SevenNet-0 (machine-learned potential) gives ordered Mg0.125Cd0.875S0.625Se0.375 (P3m1) an incompressibility of 48 GPa. EV93 predicts that Sr4ZnO5 (I4) has an electron effective mass of 0.44 mₑ. SevenNet-0 (machine-learned potential) gives half-Heusler LuNiSb (F-43m) an average volume per atom of 20.5 Å3/atom. When it is measured, the volume is 20.04 Å³/atom (diffraction). r2SCAN predicts that La2Mn3ZnSn4 (P-4m2) (remark: not the ground state) has a density of states within about 0.2 eV of the Fermi energy of 0.483 states/eV per atom, a degree of spin polarisation around E_F of -56.93 % and a largest on-site spin moment of 3.756 μ_B. rVV10 predicts that Sc2BiSbTe6 (Cm) has a lowest zone-center optical phonon frequency (negative if imaginary) of 39.14 cm-1. r2SCAN+D4+SOC predicts that CaAgSb (Pnma) (+0.5% biaxial strain in the (001) plane) has an E(ε) − E(0) of 0.355 meV/atom and a half-trace of the in-plane stress tensor (compression negative) of 0.455 GPa. PET-OMat-S (machine-learned potential) predicts that Pt2VMo2Se10 (P-3m1) (remark: doubtful: it includes the strain energy of another functional's geometry) has a heat of formation of -0.39 eV per atom. PET-OMat-S (machine-learned potential) gives CrPt6As (P4/mmm) an elastic constant C44 of 31.28 GPa, a polycrystalline Poisson's ratio ν (Hill average) of 0.398, an isotropic aggregate V_P of 3.548 km s⁻¹, a polycrystalline shear wave velocity of 1.461 km s⁻¹ and a Debye temperature Θ_D from the average sound velocity of 197.4 K.